Formula  Space group  measured  Theory  Result
K6Yb3P5S20  No. 15  -  LDA  mean atomic volume 26 Å3/atom
Pd3Si (palladium silicide)  No. 62  a = 5.735, b = 7.555, c = 5.26 Å (diffraction, on the paper's own axes)  RPBE  unit-cell edge length a 5.954 angstrom; b 7.672 angstrom; lattice parameter c 5.334 angstrom
layered perovskite distrontium titanate  -  a = 3.89, c = 12.7 Å (Ruddlesden-Popper)  r2SCAN  unit-cell edge length a 3.889 angstrom; lattice parameter c 12.586 angstrom
cerium monosilicide  No. 62  a = 8.3, b = 3.955, c = 5.952 Å (diffraction, on the paper's own axes)  r²SCAN0  unit-cell edge length a 8.290 angstrom; b 3.999 angstrom; lattice parameter c 5.998 angstrom
LaNiO2 (lanthanum nickel oxide)  No. 123  -  r²SCANh  E_form -2.6 eV/atom
Cs2CuCl4  Pnma  bulk modulus 15 GPa  SCAN  bulk modulus B0 15 GPa
lead hafnium oxide  No. 55  bulk modulus 142 GPa (orthorhombic perovskite)  rVV10  bulk modulus B0 132 GPa
cubic barium metastannate  -  -  RPBE  elastic constant C33 226 GPa; elastic constant C44 85.5 GPa; elastic constant C66 85.5 GPa